chalcopyrite AgAlS2, based on the r2SCAN crystal structure
functional: PBE0
calculated VBM–CBM gap: 3.85 eV
lab value: band gap 3.19 eV (the energy of the direct band-edge exciton, at 300 K, by thermoreflectance spectroscopy, on a single crystal)

Li2O (space group Fm-3m), on the r2SCAN structure
functional: HSE06
calculated VBM–CBM gap: 6.64 eV
lab value: optical gap 6.6 eV (optical absorption)

RbSc(SeO3)2 (space group P63mc), on the r2SCAN structure
functional: PBE0
calculated VBM–CBM gap: 6.69 eV
lab value: optical gap 4.9 eV (298 K, UV-vis diffuse reflectance)

orpiment (As2S3), structure relaxed with r2SCAN+rVV10
functional: HSE06 with spin-orbit coupling
calculated VBM–CBM gap: 2.71 eV
lab value: band gap 2.5 eV (monoclinic)